Computed values

Q: What does PBEsol give for a (10-10) slab of 4H-germanium [P6_3/mmc] (H-capped slab of thickness 6.9 Å)?
A: The surface energy referenced to the bulk and molecular H2 is 0.306 J/m2.

Q: What does r2SCAN give for a neutral Ti vacancy in Hf3TiN4 [Pm-3m] (32-atom cell)?
A: The average outward breathing displacement of the defect's nearest neighbours is 0.102 angstrom and the max. displacement of host atoms is 0.102 angstrom.

Task: estimate the EAM (force field) result for Fe3CoNi4 [Pm].
Answer: volume per atom 11 A^3/atom

Task: estimate the MACE-MPA-0 (machine-learned potential) result for a neutral Zn monovacancy (V(Zn)) in IGZO (InGaZnO4) [R3m] (28-atom supercell, elemental reference states).
Answer: formation energy E_f 5.5 eV

Q: What does WC give for a (100) slab of TaMo [Cmmm] (film thickness 11.2 Å) (remark: doubtful: it includes the strain energy of another functional's geometry)?
A: The surface energy per unit area is 3.5 J/m2.

Task: estimate the vdW-DF result for a (110) slab of rock-salt strontium telluride (film thickness 4.7 Å).
Answer: calculated smallest valence-to-conduction band gap at the same k-point 2.670 eV
In experiments on bulk SrTe (Fm-3m), the smallest direct gap is 3.6 eV (optical spectroscopy).

Q: What does PBEsol give for Ge6Se7S5 [P1]?
A: The average distance from S to its 2 nearest neighbors is 2.239 angstrom.

Task: estimate the PBE result for a (001) slab of ZrAgGe [I4/mmm] (film thickness 21.5 Å) (remark: doubtful: it includes the strain energy of another functional's geometry).
Answer: surface energy per unit area 1.4 J/m2

Q: What does HSE06 give for the (11-20) surface of wurtzite AlAs [P63mc] (10.0 Å film)?
A: The calculated smallest valence-to-conduction band gap at the same k-point is 2.418 eV.
Experimentally, bulk AlAs (zincblende, F-43m) has a smallest direct gap of 3.0 eV.

Task: estimate the PBE result for a neutral Te vacancy (next to 3 Ge and 3 Sb) in YGe2SbTe5 [P3m1] (36-atom cell).
Answer: calculated widest band gap in the vicinity of the Fermi level 0.299 eV and calculated E_LUMO − E_HOMO 0.179 eV

Q: What does PBEsol give for a neutral P vacancy in Ga2Al2N3P [P3m1] (32-atom cell)?
A: The density of states within about 0.4 eV of the Fermi energy is 0.115 states/eV per atom.

Task: estimate the PBE+D3(BJ) result for a 2D sheet of claudetite I (arsenic trioxide) (1 monolayer).
Answer: cleavage energy 0.3 J/m2

Q: What does r2SCAN give for the (010) surface of Al2PAs [Cm] (9.9 Å film)?
A: The ionization energy is 5.8 eV.

Q: What does LDA give for Si incorporated on the Co sublattice (Si(Co)) in nickel cobalt sulfide (NiCo2S4) [I4_1/amd] (1/8 substitution)?
A: The density of states within about 0.4 eV of the Fermi energy is 0.579 states/eV per atom.

Q: What does PBE give for a (100) slab of ordered Zr0.5Ti0.5O2 [Pmma] (film thickness 5.8 Å)?
A: The E_vac − E_CBM is 4.2 eV.

Task: estimate the PBE+D3(BJ) result for a 2D sheet of BiSbSTe2 [R3m] (layer count 3) (remark: doubtful).
Answer: workfunction 4.0 eV